Simulation summary

1. trigonal MnCoNi intermetallic (P3m1, #156), +1.5% biaxial strain parallel to (0001): DFT (PBEsol) lattice parameter along the a axis 2.467 angstrom, c-axis length 5.937 angstrom, D_calc 9.158 g/cc, avg. NN distance r_NN 2.401 angstrom, minimum distance from Co to its nearest neighbors 2.373 angstrom, maximum distance from Co to its first-shell neighbors 2.485 angstrom
2. orthorhombic lanthanum titanium oxide La₂Ti₂O₇ (Cmc2₁, #36), -0.75% biaxial strain parallel to (001): DFT (PBE) (remark: doubtful) hole conductivity effective mass (directional harmonic mean) 3.506 m₀
3. monoclinic Ge₂SSe₃ (C2, #5): DFT (PBEsol) hole conductivity effective mass (directional harmonic mean) 0.446 m₀
4. spinel CdGa₂O₄ (Fd3̄m, #227), -1% biaxial strain parallel to (001): MACE-MPA-0 (machine-learned potential) strain energy 0.927 meV/atom, avg. in-plane stress (+ = tension) -1.244 GPa
5. rhombohedral lead tin phosphide PbSnP₂ (R3m, #160), +4.5% biaxial strain in (0001), no Poisson relaxation: r²SCAN+D3(BJ) strain energy 35.48 meV/atom, avg. in-plane stress (+ = tension) 3.824 GPa
6. MgScGaO4 (R3m), +3% uniaxial strain along [0001]: DFT (LDA) conduction-band effective mass 0.40 m₀
7. cubic perovskite LaAlO₃: GW (G₀W₀@PBE) calculated band gap 4.62 eV [experiment: LaAlO3 (phase not stated): band gap = 5.8 eV]
8. tetragonal titanium hydride TiH (P4₂/mmc, #131), at 10 GPa: DFT (LDA) lattice parameter along the a axis 2.816 angstrom, c-axis length 4.475 angstrom, D_calc 4.575 g/cc, avg. NN distance r_NN 1.798 angstrom
9. marcasite-type FeSe2 (Pnnm): HSEsol (remark: doubtful: the k-points may have missed a band edge, or a crossing of bands) calculated band gap 1.46 eV [experiment: band gap = 0.9 eV]
10. YSc2Al3N6 (C2/m), +2% biaxial strain in the (001) plane, other dimensions held: DFT (LDA) hole conductivity effective mass (directional harmonic mean) 0.464 m₀
11. VPtTe4 (P2/m), -3% biaxial strain in the (001) plane, other dimensions held: PBE+D3(BJ) DOS within ~0.2 eV of E_F 0.522 states/eV per atom, spin polarisation in the vicinity of the Fermi level 39.28 %, highest spin moment of any atom 1.556 μ_B, avg. in-plane stress (+ = tension) -4.419 GPa
12. monoclinic indium gallium aluminum selenide InGaAl₂Se₆ (Pm, #6), applied [001]–[010] shear of +3%: DFT (PBEsol) conduction-band effective mass 0.19 m₀
13. tetragonal Hf₂TiSiO₈ (I4̄m2, #119): DFT (PBE) calculated direct gap E_g,dir 3.648 eV
14. wurtzite CdTe: DFT (PBEsol) (remark: without LO-TO splitting) ω_max(Γ) 144 cm-1 [experiment: CdTe (F-43m): highest zone-centre phonon = 141 cm⁻¹ (Raman scattering)]
15. rock-salt InAs (Fm3̄m, #225): MACE-MPA-0 (machine-learned potential) average volume per atom 23.4 A^3/atom [experiment: InAs (F-43m): volume = 27.79 Å³/atom (diffraction)]
16. monoclinic sodium silver chloride Na₃Ag₂Cl₅ (C2/m, #12), uniaxially strained by +1.5% along [001]: HSE06@PBE calculated direct gap E_g,dir 4.259 eV